DFT results

When monoclinic MgS2Se4Zn5 (Cm, No. 8) ([001] axis strained uniaxially by -1%) is calculated with r²SCAN, the calculated minimum direct band gap is 2.209 eV. We ran TASK on monoclinic As2O2S3Sr2 (C2/m, No. 12) and found that its calculated minimum direct band gap is 1.936 eV. When monoclinic AlAuS2 (C2, No. 5) is calculated with PBE0, the calculated minimum direct band gap is 3.638 eV. When rhombohedral Al2As5In5Sb2 (R3m, No. 160) is calculated with PBEsol0, the calculated minimum direct band gap is 0.498 eV. When α-SnS (Pnma) is calculated with AM05+SOC, the calculated minimum direct band gap is 1.118 eV. Measurements on SnS (Pnma) find a smallest direct gap of 1.3 eV (orthorhombic, approximate). We ran optPBE-vdW on trigonal GeSb4Se7 (P-3m1, No. 164) and found that its calculated minimum direct band gap is 0.169 eV. We ran LDA on AlB2N3 (P-4m2) (+0.5% biaxial strain in the (001) plane) and found that its calculated minimum direct band gap is 3.228 eV. When beta-GaS (P63/mmc, No. 194) (shear strain of +1.12% between the [1-100] and [11-20] directions) is calculated with HSE06+D3, the calculated minimum direct band gap is 2.810 eV, the strain-induced change in total energy is 0.396 meV per atom and the shear stress τ is 0.507 GPa. Experimentally, unstrained GaS (P63/mmc) has a smallest direct gap of 2.92 eV (modulated reflectance at room temperature). We ran BEEF-vdW on cubic GaNbO4 (F-43m, No. 216) and found that its calculated minimum direct band gap is 4.421 eV. We ran DSH on monoclinic CuKMgSe2 (P2/c, No. 13) and found that its calculated minimum direct band gap is 4.433 eV. When tetragonal BaGaLiSb2 (I-4m2, No. 119) is calculated with B3PW91, the calculated minimum direct band gap is 0.517 eV. We ran HSE06 on rhombohedral Cd4HgSSe4 (R3m, No. 160) and found that its calculated minimum direct band gap is 0.939 eV. We ran DD-RSH-CAM on orthorhombic Cd4MgSSe4 (Imm2, No. 44) and found that its calculated minimum direct band gap is 2.328 eV. We ran r2SCAN0 on trigonal MgO2Zn (P3m1, No. 156) (biaxially strained by +2% in the (0001) plane) and found that its calculated minimum direct band gap is 4.360 eV. When MgO2Zn (alloy, P63mc) is measured, the band gap is 4.5 eV (film). When rhombohedral AsBr6K2Tl (R3, No. 146) (cell parameters taken from K2TlAsCl6) is calculated with r²SCAN, the calculated minimum direct band gap is 1.338 eV. When γ-NOTa is calculated with DD-r2SCANH, the calculated minimum direct band gap is 3.913 eV. Measurements on NOTa (C2/m) find a smallest direct gap of 2.59 eV (powder, optical).